Computed values

[HSE06 hybrid DFT] LiBa4TaNb2O12 (I4/mmm): calculated density = 6.714 g cm⁻³, average nearest-neighbor distance = 2.157 Å, a = 8.195 Å, c lattice constant = 8.213 Å, average distance from the Ba site to its 12 nearest neighbors = 2.901 Å
[r2SCAN+rVV10] Li2BaSiO4 (I-42m, No. 121), +2% isotropic strain within the (100) plane: volume per atom = 12.5 A^3/atom [experiment: unstrained Li2BaSiO4 (P63cm): volume = 12.55 Å³/atom (298 K, diffraction)]